First-principles data

PdPtCo₂O₄ (C2/m), (010) plane strained biaxially by +1% by SevenNet-l3i5 (machine-learned potential) → energy relative to the unstrained cell 2.106 meV/atom, mean in-plane stress, positive in tension 3.018 GPa
Bi₅SbTe₆ (P3m1) by SevenNet-0+D3(BJ) (machine-learned potential) → volume 33.2 Å³ per atom
Sn2Si5Ge (P3m1) by MACE-MPA-0 (machine-learned potential) → volume 24.4 Å³ per atom
ZrVTa₂Ti₂C₆ (P3m1), (0001) plane strained biaxially by -1% by PET-OMAD-S (machine-learned potential) → energy relative to the unstrained cell 3.435 meV/atom, mean in-plane stress, positive in tension -5.324 GPa
diamond (C), -1.5% biaxial strain parallel to (001), zero out-of-plane strain by GW (G0W0@PBE) → computed smallest direct gap 7.357 eV [measured: unstrained C (diamond, Fd-3m): smallest direct gap = 7.02 eV (single crystal, 295 K, reflectance)]
ordered Ga₀.₆Al₀.₄N (I4̄m2) by PBEsol → computed smallest direct gap 2.548 eV [measured: Ga0.6Al0.4N (alloy, wurtzite, P63mc): band gap = 4.22 eV (film, 295 K, optical transmission)]
HFeSe2 (Pnnm), +0.8% biaxial strain in the (001) plane by PW91 → density of states within about 0.2 eV of the Fermi level 0.416 states/eV per atom, spin polarisation near the Fermi level -12.56 %, largest spin moment on one atom 0.863 μB
ZrTaNbN₃ (Amm2), [100] axis strained uniaxially by -0.75% by PBEsol → longest distance from Zr to its first shell of neighbours 2.284 Å, mean transverse strain 0.173 %
Si₂CGe (P4̄m2) by r2SCAN → bulk modulus 124 GPa
ordered In₀.₅Ga₀.₅Te, two-dimensional crystal by MACE-MPA-0+D3(BJ) (machine-learned potential) → mean in-plane Young's modulus of the sheet 45.01 N/m
SrCd₂As₂ (P3̄m1), [11̄00] axis strained uniaxially by +1% by PBE → computed band gap 0.23 eV
NaRhVO₄ (Pnma) by r2SCAN → computed gap between filled and empty bands at the mesh's k-points, which can be wider than the band gap (0 if under 0.1 eV) 0.00 eV
AuO2Cl (Cmcm), at 1.5 GPa by PBE → lattice constant a 3.012 Å, lattice constant b 11.85 Å, lattice constant c 7.620 Å, density 6.454 g/cm³, mean distance to the nearest neighbour 2.222 Å, mean distance from the O site to its 3 nearest neighbours 1.982 Å
BaFI (F4̄3m) by PBE → computed smallest direct gap 4.937 eV
beta-Zn₂V₂O₇ (C2/m) by rSCAN (remark: doubtful) → hole mass (harmonic mean over directions) 2.391 m_e
ZnO, (0001) plane strained biaxially by +0.75% by SevenNet-0 (machine-learned potential) → energy relative to the unstrained cell 0.906 meV/atom, mean in-plane stress, positive in tension 1.552 GPa
cubic double perovskite Sr₂CrReO₆, +1% biaxial strain parallel to (001), zero out-of-plane strain by PBE (remark: doubtful) → net magnetic moment 0.10 μB per atom [measured: Sr2CrReO6 (Fm-3m): saturation moment per atom = 0.129 μB (film, magnetometry)]
ordered AlP₀.₅As₀.₅ (P3m1), strained +3.6% in shear between [0001] and [11̄00] by r2SCAN → hole mass (harmonic mean over directions) 0.382 m_e, energy relative to the unstrained cell 3.361 meV/atom, shear stress 1.378 GPa
Al₂GaP₂As (P3m1), (101̄0) plane strained biaxially by +1.5% by GW (G0W0@PBE) → computed band gap 1.48 eV
γ-CuI (F-43m) by r2SCAN → hole mass (harmonic mean over directions) 0.480 m_e [measured: hole mass = 1.4 m_e (from emission band temperature shift, exciton-electron collision emission)]
Bi2Ti2O7 (Fd-3m) by r2SCAN → density 7.530 g/cm³, mean distance to the nearest neighbour 2.050 Å, lattice constant a 10.34 Å, mean distance from the Ti site to its 6 nearest neighbours 1.979 Å [measured: a = 10.38 Å (295 K, time-of-flight neutron powder diffraction)]
SrCaZr₂O₆ (I4̄2m) by vdW-DF-C09 → mean electron effective mass 0.89 electron masses
O3-NaCoO₂ (R3̄m), [11̄00] axis strained uniaxially by +1.6% by PET-OMAD-S+D3(BJ) (machine-learned potential) → volume 9.1 Å³ per atom
BaWO3 (Pm-3m) by LDA (remark: doubtful: it includes the strain energy of another functional's geometry) → formation energy -2.76 eV per atom
NbTi₃O₈ (Pmm2), (010) plane strained biaxially by -1.2% by r2SCAN → longest distance from Ti to its first shell of neighbours 2.034 Å, strain normal to the (010) plane 1.367 %
CdMgSSe (Pmm2) by PET-MAD-S 1.6 (machine-learned potential) → shear modulus (Hill average) 17.83 GPa, Young's modulus (Hill average) 48.13 GPa, Poisson's ratio (Hill average) 0.350, longitudinal speed of sound in a polycrystal 4.388 km/s, transverse speed of sound in a polycrystal 2.109 km/s, elastic Debye temperature 239.3 K
FeCdO₄ (Imma), P = 9 GPa by PET-OMat-S (machine-learned potential) → volume 12.8 Å³ per atom
Bi₂TeI (R3̄m), (0001) plane strained biaxially by -1.2% by HSE06+D3(BJ) (remark: doubtful: the step to a band edge, which was taken from another method's bands, may not hold here) → computed smallest direct gap 0.290 eV
GeTe, two-dimensional crystal, both in-plane lattice constants changed by +2% by PET-MAD-S 1.6 (machine-learned potential) (remark: without LO-TO splitting) → highest zone-center phonon frequency 202 cm⁻¹
w-BN (P63mc), +2.25% shear strain between [1-100] and [11-20] by GLLB-SC → computed smallest direct gap 10.74 eV [measured: BN (hexagonal (layered), P63/mmc): smallest direct gap = 6.42 eV (film, 300 K, photocurrent excitation spectroscopy)]
Cu₄SiP₁₀ (R3m) by PBEsol → density 4.025 g/cm³, mean distance to the nearest neighbour 2.216 Å, lattice constant a 6.990 Å, lattice constant c 17.32 Å, mean distance from the Si site to its 6 nearest neighbours 2.523 Å
GeSiO4 (C2), -1.2% uniaxial strain along [100] by HSE06@PBE → computed band gap 5.86 eV